[DFT-PBEsol] rhombohedral CdHgMg5S7 (cadmium mercury magnesium sulfide) (space group #160): calculated minimum vertical band gap = 1.278 eV
[DFT-HSE06] monoclinic ordered PbSe0.5S0.5 (space group #12): calculated minimum vertical band gap = 0.832 eV; vs measured: PbSe0.5S0.5 (alloy, Fm-3m): band gap = 0.33 eV (300 K)
[PET-OMat-S (machine-learned potential)] cubic CuNiP (copper nickel phosphide) (space group #216): lowest zone-center optical phonon frequency (negative if imaginary) = 182.2 cm-1
[DFT-r2SCAN] tetragonal ZnBeSe2 (zinc beryllium selenide) (space group #122), +3% [110]/[001] shear strain (remark: without LO-TO splitting): highest-frequency Γ mode without LO–TO splitting = 516 cm-1
[DFT-PBEsol] trigonal intermetallic Li2BaCaBi2 (space group #164): mean atomic volume = 28.4 Å³/atom
[DFT-r2SCAN] tetragonal ordered Rb2Se0.5Te0.5 (space group #123): effective mass of electrons = 0.33 mₑ
[DFT-HSE06] hexagonal VCoGe (vanadium cobalt germanide) (space group #194), under biaxial strain of -1.6% in the (0001) plane: mean atomic volume = 11.9 Å³/atom
[DFT-r2SCAN] tetragonal Ga4NSbPAs (space group #82): mean atomic volume = 19.9 Å³/atom